DFT results

r2SCAN gives HfTaN3 in R3c a theoretical band gap E_g of 2.10 eV.

r²SCAN+U predicts that RhVOF4 in Pc has a theoretical band gap E_g of 0.00 eV.

HSE06 predicts that BeReN3 in C2/m has a theoretical band gap E_g of 1.43 eV.

r2SCAN predicts that SrTiO in P-3m1 has a theoretical band gap E_g of 0.00 eV.

HSE06 gives BeSiN2 in R-3m a theoretical band gap E_g of 5.49 eV.

r2SCAN gives CaNb6Ga in I4/mmm a theoretical band gap E_g of 0.00 eV.

HSE06+D3 gives Mg3SbP in P63cm a theoretical band gap E_g of 2.08 eV.

r²SCAN+rVV10 predicts that MoMnSb2 in P21/m has a theoretical band gap E_g of 0.00 eV.

r²SCAN+rVV10 gives Sc3Se4 in I4132 a theoretical band gap E_g of 0.00 eV.

r²SCAN+rVV10 predicts that BiAl3Te6 in P1 has a theoretical band gap E_g of 0.43 eV.

r2SCAN gives PdHf2O5 in P21/c a theoretical band gap E_g of 1.05 eV.

In experiments on AgBr (Fm-3m), the band gap is 2.7 eV (indirect). HSE06 predicts that AgBr in P-421m has a theoretical band gap E_g of 2.01 eV.

r2SCAN gives Ga5Ge2 in R3m a theoretical band gap E_g of 0.23 eV.

Experiment gives Bi2Se3 (tetradymite, R-3m) a band gap of 0.27 eV (298 K). G0W0 with spin-orbit coupling predicts that Bi2Se3 in C2/m has a theoretical band gap E_g of 0.98 eV.

In experiments on In2Te3 (F-43m), the band gap is 1.2 eV. r²SCAN+rVV10 gives In2Te3 in P2/m a theoretical band gap E_g of 0.00 eV.

As measured, Ba2N (R-3m) has a band gap of 0 eV (metallic, no gap). r2SCAN predicts that Ba2N in R-3m has a theoretical band gap E_g of 0.00 eV.